When Ga₅AlP₂As₄ (space group No. 25) is calculated with PBEsol, the volume is 21.8 A^3/atom.
When Mg₂Mn₂S₃Se (space group No. 8) (+1% uniaxial strain along [001]) is calculated with SevenNet-0+D3(BJ) (machine-learned potential), the volume is 22.6 A^3/atom.
We ran PET-MAD-S 1.6+D3(BJ) (machine-learned potential) on MgZn₃S₃Te (space group No. 156) and found that its volume is 22.2 A^3/atom.
When SnGe5Pb2 (space group Pmm2) is calculated with r2SCAN, the volume is 28.6 A^3/atom.
We ran r2SCAN+rVV10 on CI₂Se₄ (space group No. 33) (at 6 GPa) and found that its volume is 24.0 A^3/atom.
We ran PBEsol on silver aluminum sulfide (space group No. 38) and found that its volume is 20.9 A^3/atom. Measurements on AgAlS2 (P3m1) find a volume of 18.14 Å³/atom (diffraction).
When BaCoGa₆ (space group No. 123) (at 15 GPa) is calculated with PBEsol, the volume is 16.4 A^3/atom.
When SnSi₄ (space group No. 44) is calculated with PET-OMAD-S (machine-learned potential), the volume is 22.5 A^3/atom.
We ran PET-OMAD-S+D3(BJ) (machine-learned potential) on ScZnGaO₄ (space group No. 160) (+1.2% biaxial strain in the (0001) plane) and found that its volume is 11.2 A^3/atom.
We ran HSE06 on Cs₃TaSe₄ (space group No. 121) and found that its volume is 51.4 A^3/atom.
When C₄H₃F₂N (space group No. 61) is calculated with PET-OMat-S+D3(BJ) (machine-learned potential), the volume is 11.1 A^3/atom. Experimentally, C4H3F2N (Pbca) has a volume of 10.40 Å³/atom (120 K, diffraction).
When Rb₂AgF₅ (space group No. 123) (-1.5% uniaxial strain along [100]) is calculated with PBEsol, the volume is 19.4 A^3/atom.
When YGe₂ (space group No. 141) is calculated with PET-OMat-S (machine-learned potential), the volume is 22.0 A^3/atom.
We ran LDA on CsScTe₂ (space group No. 194) and found that its volume is 33.2 A^3/atom.
We ran r2SCAN on CrPt₂Cd (space group No. 123) and found that its volume is 15.7 A^3/atom.
We ran PBEsol on Ru₅CoAl₄ (space group No. 123) and found that its volume is 12.9 A^3/atom.
When TiRuPt₂Si₅ (space group No. 156) is calculated with PBEsol, the volume is 15.8 A^3/atom.
We ran PET-OMat-S (machine-learned potential) on AlBiTe (space group No. 36) and found that its volume is 34.7 A^3/atom.
We ran r2SCAN on RhCo₂Ni₉ (space group No. 123) and found that its volume is 10.9 A^3/atom.
When Cu₂CdSiSe₂Te₂ (space group No. 42) is calculated with HSE06, the volume is 25.4 A^3/atom.
When Pd₂Pt₆Si (space group No. 71) (-0.5% uniaxial strain along [010]) is calculated with PET-MAD-S 1.6 (machine-learned potential), the volume is 14.9 A^3/atom.
When Co5Pt2Ni (space group R3m) is calculated with PBEsol, the volume is 11.9 A^3/atom.
We ran r2SCAN on BaPdP₂ (space group No. 63) and found that its volume is 21.3 A^3/atom.
When Mn3Zn11 (space group Immm) is calculated with MACE-MPA-0 (machine-learned potential), the volume is 14.9 A^3/atom.
When C14H14N4O6 (space group P-1) (-2.4% uniaxial strain along [010]) is calculated with PET-OMat-S+D3(BJ) (machine-learned potential), the volume is 8.8 A^3/atom. When unstrained C14H14N4O6 (P-1) is measured, the volume is 8.87 Å³/atom (100 K, diffraction).
We ran PBEsol on Nb₄W₂Ta₃ (space group No. 164) and found that its volume is 17.0 A^3/atom.
We ran PBEsol on W₂Mo₂P₅As₃ (space group No. 8) (at 6 GPa) and found that its volume is 14.8 A^3/atom.
We ran r2SCAN on PdAg₂Cu₃Sn₆ (space group No. 156) (-1% uniaxial strain along [0001]) and found that its volume is 20.2 A^3/atom.
We ran HSE06 on Au₂GeO₃ (space group No. 44) and found that its volume is 15.5 A^3/atom.
We ran PET-OMat-S (machine-learned potential) on Pb5Se4Te (space group P3m1) and found that its volume is 38.5 A^3/atom.
When CaAsO3 (space group R-3) is calculated with r2SCAN+D3(BJ), the volume is 11.4 A^3/atom.
When Nb₂Co₃Al₃ (space group No. 99) (+1.5% uniaxial strain along [110]) is calculated with r2SCAN, the volume is 13.7 A^3/atom.